DFT results

hexagonal silver germanide Ag2Ge3 (P63/mmc) by optB88-vdW => computed bandgap energy 0.0 eV
C26H34N4 (P-1), at 3 GPa by GAM (remark: doubtful) => hole effective mass (harmonic mean over directions) 1.542 m_0
orthorhombic barium strontium titanium oxide Ba2SrTi3O9 (Amm2), -3% biaxial strain in the (010) plane by PBEsol => hole effective mass (harmonic mean over directions) 1.149 m_0, energy relative to the unstrained structure 26.73 meV atom⁻¹, mean in-plane stress σ_∥ (positive = tensile) -12.09 GPa
monoclinic C6Cl4BrNO (P21) by rVV10 => frequency of the lowest Γ-point optical mode (negative values denote imaginary frequencies) 10.00 cm^-1
CO2 (Pnma) by TPSSh => computed direct gap E_g,dir 8.115 eV
Ba2La2Cu2Se3S3 (Pm), +4.5% biaxial strain in the (001) plane by HSE06 => longest Cu bond length in the first coordination shell 2.924 Å, lattice strain Δd/d_0 of the (001) planes -2.827 %
trigonal hafnium vanadium titanium sulfide HfVTi3S10 (P3m1) by HSE06+D3(BJ) => net magnetic moment μ 0.1 μB/atom
tetragonal CrCu2GeSe4 (I-42m) by r2SCAN => crystallographic density D_x 5.317 g/cm^3, mean NN distance 2.416 Å, a 5.765 Å, cell parameter along the c axis 10.67 Å, mean distance d_avg of the 4 nearest atoms from the Ge site 2.396 Å
Ba4Ge3O10 (I4/mmm) by HSE06 => computed bandgap energy 2.0 eV
monoclinic C18H8S4 (P21/c) by rVV10 => V/N 12 Å³ per atom [expt.: volume = 11.50 Å³/atom (296 K, diffraction)]
Sc5SbS4Te5 (P3m1) by r²SCAN+D3(BJ) => V/N 26 Å³ per atom
monoclinic molybdenum oxide MoO3 (Cc) by r2SCAN => median photon energy of the optical transitions 4.998 eV
tetragonal SnCa6SiO2 (P4/mmm) by PBEsol => V/N 21 Å³ per atom
rhombohedral Al4CdSb4Se (R3m) by PET-MAD-S 1.6+D3(BJ) (machine-learned potential) => V/N 29 Å³ per atom
tetragonal Ga2Ir2Fe2AlZr (P-4m2) by MACE-MPA-0 (machine-learned potential) (remark: without LO-TO splitting) => highest-frequency Γ mode without LO–TO splitting 283 cm^-1
tetragonal intermetallic Co3NiCu2 (P4mm) by LDA => density of states within about 0.2 eV of the Fermi energy 1.061 states/eV per atom, spin polarisation of the electronic states near the Fermi level -66.19 %, highest spin moment of any atom 1.585 μB
Cd4HgSeTe4 (I4mm) by r2SCAN => V/N 27 Å³ per atom
Ba8Sn3GeP8 (P1), -2.4% biaxial strain in the (001) plane by r2SCAN => a 7.489 Å, b-axis length 8.553 Å, cell parameter along the c axis 9.893 Å, crystallographic density D_x 4.818 g/cm^3, mean NN distance 2.721 Å, shortest bond length from P to its first coordination sphere 2.286 Å
hexagonal sodium scandium sulfide NaScS2 (P63/mmc) by LDA => bulk modulus B 61 GPa
monoclinic intermetallic Pd3CoPtNi5 (Pm), +3% biaxial strain in the (001) plane by PBEsol => longest Ni bond length in the first coordination shell 2.895 Å, lattice strain Δd/d_0 of the (001) planes -2.788 %
FeSi-type AlPt, +1.5% uniaxial strain along [110] by r²SCAN+SOC => density of states within about 0.2 eV of the Fermi energy 0.192 states/eV per atom, energy relative to the unstrained structure 2.125 meV atom⁻¹, uniaxial stress (+ tensile, − compressive) 3.070 GPa
HgSe (P63/mmc) by PBEsol (remark: doubtful) => cell parameter along the c axis 6.238 Å
monoclinic titanium vanadium boride TiVB6 (Cm) by PBEsol => V/N 8 Å³ per atom
tetragonal CSi4 (I41/amd) by HSE06 => Debye temperature from elastic constants 754.4 K